rVV10 gives PdTeO3 (C2/m) (remark: doubtful: a reported test of magnetic order or of stability may not show what is said of it) a volume of 14.5 Å³ per atom.
r2SCAN+D3(BJ)-ATM gives Y4AgZn (P4/mmm) a volume of 26.6 Å³ per atom.
r2SCAN+SOC gives Sr2Au2Bi (P4/mbm) a volume of 28.7 Å³ per atom.
PET-OMAD-S (machine-learned potential) gives Ti4RuAlN2 (P-6m2) a volume of 12.4 Å³ per atom.
HSE06 gives AuCuAg2 (P4/mmm) a volume of 16.3 Å³ per atom.
PBEsol predicts that VTaO4 (P21/c) has a volume of 10.9 Å³ per atom.
r2SCAN predicts that AgSnSi2Te4 (P2/m) has a volume of 26.1 Å³ per atom.
PBEsol gives Ti3VO6 (R3) a volume of 10.0 Å³ per atom.
vdW-DF-cx predicts that RbSn2Br5 (I4/mcm) has a volume of 31.6 Å³ per atom.
HSE06 predicts that Ca2MgV2O8 (R-3m) has a volume of 12.5 Å³ per atom.
PBEsol predicts that ScTi3P2 (I4mm) has a volume of 15.1 Å³ per atom.
BEEF-vdW gives YBiO2I2 (P4mm) a volume of 26.5 Å³ per atom.
As measured, AgIn2 (I4/mcm) has a volume of 22.17 Å³/atom (diffraction). SevenNet-0 (machine-learned potential) predicts that phi-AgIn2 (I4/mcm) has a volume of 23.6 Å³ per atom.
r2SCAN predicts that Pt2ZnSi (P21/m) has a volume of 15.8 Å³ per atom.
SevenNet-0 (machine-learned potential) predicts that Rb2KV3Cl18 (Imm2) has a volume of 31.7 Å³ per atom.
PBEsol gives PbMn2O6 (P-31m) (remark: not the ground state) a volume of 10.8 Å³ per atom.